First-principles data

Bi1 Sb3 Te6, 2D sheet
functional: PBEsol
cell parameter a: 4.248 Å
b: 7.380 Å
distance between the outermost atomic planes: 7.399 Å

C2 Ge3 S2 [#143]
functional: optB88-vdW
density of states within about 0.4 eV of the Fermi energy: 0.177 states/eV per atom

ordered CaSi0.25Ge1.75 [#160]
functional: r2SCAN
mean atomic volume: 24 Å^3/atom

C40 TaSi2 [P6422]
functional: PBEsol
mean atomic volume: 14 Å^3/atom
experiment: volume 14.47 Å³/atom (diffraction)

Pb2 S3 Se3 Sn4 [#6]
functional: HSE06@PBE
remark: doubtful: the k-points may have missed a band edge, or a crossing of bands
computed E_LUMO − E_HOMO: 0.000 eV

Hf1 Nb1 O8 Ta1 Ti1 [#35]
functional: PBE
total magnetic moment per atom: 0.2 μ_B/atom

Ta1 W1(100) slab [#65], 8.1 Å thin film
functional: PBE
density of states within about 0.2 eV of the Fermi energy: 1.038 states/eV per atom

GaAl5As6 [C2/m]
functional: GFN1-xTB (tight binding)
remark: doubtful: it relaxed to a cell whose proportions differ from the given one's by over 8%
mean atomic volume: 17 Å^3/atom

S1 Se5 Sn3 [#8]
functional: r²SCAN+D3(BJ)
cell parameter a: 14.01 Å
b: 3.802 Å
length of lattice vector c: 9.035 Å
density: 5.605 g/cm³
mean nearest-neighbour (NN) spacing: 2.665 Å
β angle of the conventional unit cell: 105.3 deg

Ge3 La3 Sc1 [#187]
functional: r2SCAN
formation energy: -0.8 eV atom⁻¹

Ir1 Ru1(100) slab [#12], 4.4 Å thin film
functional: PBEsol
work function: 5.3 eV

ordered Hg0.2Mg0.8Te(100) slab [#82], 15.3 Å thin film
functional: PBEsol
surface formation energy: 0.6 J/m2

ilmenite-type NaNbO3(10-11) slab [#148], 4.5 Å thin film
functional: PBE
ionisation energy: 6.5 eV

Al6 Ni1 Rh3 Ru2 [#47]
functional: r2SCAN
computed Eg: 0.0 eV

ordered ZnSe0.8Te0.2 [#160]
functional: LDA
Debye temperature (elastic): 268.6 K

Al1 N3 Y2 [#71]
functional: PET-OMat-S (machine-learned potential)
mean atomic volume: 13 Å^3/atom

alpha-Si3N4, S(N) (site 3 of 4), substitution level 1/16
functional: PBE
ΔE_sub: 4.9 eV

Al3 As1 In1 Sb3 [#160]
functional: HSE03
computed Eg: 1.0 eV

Na2ZnHgH6 [Fm-3m]
functional: PBE
formation energy: 0.1 eV atom⁻¹

In3Ga2AsSb4 [R3m]
functional: PET-OMat-S (machine-learned potential)
formation energy: -0.1 eV atom⁻¹

La1 O4 Sb1 [#36]
functional: PBEsol
average electron effective mass: 0.53 m₀

Ge2 Si4 W3 [#42]
functional: PBE
mean atomic volume: 14 Å^3/atom

A15 Ta3Sb
functional: SevenNet-0 (machine-learned potential)
mean atomic volume: 19 Å^3/atom
experiment: volume 18.24 Å³/atom (diffraction)

Ni1 Pd1 Si4 [#166], Ni(Si)^{0} (next to 1 Ni, 3 Pd and 6 Si), 24-atom supercell, elemental reference states
functional: PBEsol
formation energy: 0.0 eV

ordered Ga1.5Al0.5O3 [#8], V(Al)^{0}, 40-atom supercell, elemental reference states
functional: PET-OMat-S (machine-learned potential)
formation energy: 11.9 eV

ordered Ta0.5Nb0.5P [#8]
functional: PET-OMat-S (machine-learned potential)
formation energy: -1.0 eV atom⁻¹

Al2 Ga1 In3 N6 [#156]
functional: HSE06
computed maximum bandgap in the neighbourhood of the Fermi energy: 1.262 eV
computed E_LUMO − E_HOMO: 1.262 eV

ordered Sc0.8Al0.2N(110) slab [#139], 4.4 Å thin film
functional: PBEsol
electron affinity (EA): 2.8 eV

C3 Cr1 Mo1 Ta1 [#156], vanadium atom occupying a tantalum lattice site, 11.1% V doping, +1% biaxial strain in the (0001) plane
functional: PBE
cell parameter a: 3.124 Å
length of lattice vector c: 7.259 Å
mean distance between the dopant and its 6 nearest neighbours: 2.163 Å
relative change in mean atomic volume: -0.315 %

Al2 As4 B1 Ga1 [#111]
functional: GFN1-xTB (tight binding)
longitudinal wave speed cL in a polycrystal: 5.240 km/s
vt (polycrystal): 2.776 km/s
Debye temperature (elastic): 341.3 K

Ge1 Si2(110) slab [#12], 11.1-Å-thick slab passivated with hydrogen
functional: PBE
electron affinity (EA): 3.6 eV

ordered BaGe0.5Si0.5(010) slab [#38], 10.0 Å thin film
functional: WC
density of states within about 0.2 eV of the Fermi energy: 0.751 states/eV per atom